Computed values

crystal  symmetry  system  theory  remark  result  measured
monoclinic Fe₂Cs₆O₅  Cm  Cs-site Ba (18-fold site), 1 in every 12 substituted  PBEsol+U  doubtful  net magnetic moment of the simulation cell (spin only) 0.388 μB; max. atomic spin moment ms 3.612 μB  -
tetragonal Zn₄SeSTe₂  I-4  -  Stillinger-Weber (force field)  -  K0 83 GPa  -
tetragonal AlGa₃Pd₄La₂  P-4m2  neutral vacancy on the Pd sublattice (site 3 of 3), pure-element reservoirs, 30-atom supercell  optB88-vdW  doubtful: it includes the strain energy of another functional's geometry  E_form 1.95 eV  -
orthorhombic Cu₅Pd₃  Cmmm  neutral vacancy on the Pd sublattice (next to 8 Cu and 4 Pd), supercell of 32 atoms  HSE  -  electronic density of states near the Fermi level (within about 0.4 eV) 0.230 states/eV per atom  -
trigonal Cd₃Mg₃Se₄Te₂  P3m1  Se-site Bi (site 1 of 4), 1 in every 16 substituted  HSE  -  calculated electronic gap between occupied and empty levels 0.000 eV  -
Y3CoAl3Sn2  P-62m  -  r²SCAN  -  E_f -0.66 eV atom⁻¹  -
trigonal Al₃GaN₃As(11-20) surface  P3m1  4.9 Å thick  GGA-PBEsol  -  E_surf 1.08 J/m^2  -
tetragonal TaKN₂  I-42d  -  PET-MAD-S 1.6 (machine-learned potential)  -  E_f -1.15 eV atom⁻¹  -
YFe2O6  P-31m  -  r2SCAN-L  -  max. atomic spin moment ms 1.880 μB  -
monoclinic Ti₂HfGeO₈  Pm  neutral native Ge interstitial, pure-element reservoirs, 24-atom supercell  GGA-PBEsol  -  E_form 1.66 eV  -
2H-CuYO₂(11-20) surface  -  7.0 Å thick  HSE  -  calculated bandgap 3.44 eV  bulk CuYO2 (phase not stated): optical gap 3.5 eV
monoclinic RuHf₂Si₂(010) surface  C2/m  6.0 Å thick  r²SCAN  -  work function 4.29 eV  -
Au₃Pd₄  -  thin (001)-oriented layer, thickness ≈ 10 Å, indexed as {110} in the underlying cubic cell  LDA  -  calculated bandgap 0.00 eV  -
scheelite-type MoCaO₄  I4₁/a  Ca-site Sn, 1 in every 4 substituted  HSE  -  calculated max. energy gap near EF 3.426 eV; calculated electronic gap between occupied and empty levels 3.426 eV  undoped MoCaO4 (tetragonal scheelite, I41/a): band gap 4.5 eV (single crystal, optical absorption)
BaPo  Fm-3m  (110) surface, 12.5 Å film  SCAN+rVV10  -  electron affinity (EA) 2.57 eV  -
orthorhombic Ga₄PdPt₃Ba₂  C222  Ga-site Sn (site 3 of 3), 1 in every 12 substituted  HSE  -  electronic density of states near the Fermi level (within about 0.4 eV) 0.427 states/eV per atom  -